Simulation summary

According to PBEsol, YAlO3 in R-3c (+1% uniaxial strain along [0001]) has a minimum optical phonon frequency ω<sub>min</sub> at the Γ point (imaginary modes negative) of -41.67 1/cm and an average high-frequency dielectric constant of 4.278. When unstrained YAlO3 (orthorhombic distorted perovskite (Pbnm), Pnma) is measured, the electronic permittivity is 3.625 (single crystal, along b, 300 K, spectroscopic ellipsometry).
According to PBE, NaGe2N3 in Cmc21 has a minimum optical phonon frequency ω<sub>min</sub> at the Γ point (imaginary modes negative) of 147.3 1/cm, an average high-frequency dielectric constant of 5.177 and an orientationally averaged refractive index in the long-wavelength limit of 2.275.
According to MACE-MPA-0 (machine-learned potential), NbYCa<sub>2</sub>O<sub>6</sub> in No. 9 has a minimum optical phonon frequency ω<sub>min</sub> at the Γ point (imaginary modes negative) of 24.42 1/cm.
At the PBEsol level, half-Heusler NiHfSi shows a minimum optical phonon frequency ω<sub>min</sub> at the Γ point (imaginary modes negative) of 244.1 1/cm.
According to PET-OMAD-S+D3(BJ) (machine-learned potential), rutile TiO<sub>2</sub> in No. 136 has a minimum optical phonon frequency ω<sub>min</sub> at the Γ point (imaginary modes negative) of 54.81 1/cm.
At the PET-OMat-S (machine-learned potential) level, SnGeO<sub>4</sub> in No. 65 (+2% biaxial (001) strain at constant perpendicular cell length) shows a minimum optical phonon frequency ω<sub>min</sub> at the Γ point (imaginary modes negative) of 108.2 1/cm.
At the PBEsol level, AuCu3-type In<sub>3</sub>Y shows a minimum optical phonon frequency ω<sub>min</sub> at the Γ point (imaginary modes negative) of 94.71 1/cm.
According to RPBE, GaInP<sub>2</sub> in No. 156 (+5.4% shear, axes [1-100] and [11-20]) has a minimum optical phonon frequency ω<sub>min</sub> at the Γ point (imaginary modes negative) of 62.33 1/cm.
At the PET-MAD-S 1.6 (machine-learned potential) level, Lu6AuIn in Pm-3 shows a minimum optical phonon frequency ω<sub>min</sub> at the Γ point (imaginary modes negative) of 13.62 1/cm.
According to PET-OMat-S (machine-learned potential), AlCr<sub>4</sub>GeC<sub>2</sub> in No. 187 has a minimum optical phonon frequency ω<sub>min</sub> at the Γ point (imaginary modes negative) of 87.15 1/cm.
According to PET-OMat-S (machine-learned potential), fluorite-type Al2Cu in Fm-3m has a minimum optical phonon frequency ω<sub>min</sub> at the Γ point (imaginary modes negative) of 255.8 1/cm.
At the SevenNet-0 (machine-learned potential) level, TiRbSSe in No. 25 shows a minimum optical phonon frequency ω<sub>min</sub> at the Γ point (imaginary modes negative) of 55.32 1/cm.
At the SevenNet-l3i5 (machine-learned potential) level, Mo<sub>3</sub>Ag in No. 65 shows a minimum optical phonon frequency ω<sub>min</sub> at the Γ point (imaginary modes negative) of 12.82 1/cm.
At the PET-OMat-S (machine-learned potential) level, Zr<sub>2</sub>FeRbO<sub>6</sub> in No. 38 (remark: not the ground state) shows a minimum optical phonon frequency ω<sub>min</sub> at the Γ point (imaginary modes negative) of 47.56 1/cm.
At the optB88-vdW level, PbLi<sub>2</sub>NAs in No. 123 (+1% biaxial (001) strain at constant perpendicular cell length) shows a minimum optical phonon frequency ω<sub>min</sub> at the Γ point (imaginary modes negative) of -45.62 1/cm.
According to SevenNet-0 (machine-learned potential), NbTa<sub>5</sub>C<sub>6</sub> in No. 174 has a minimum optical phonon frequency ω<sub>min</sub> at the Γ point (imaginary modes negative) of 72.46 1/cm.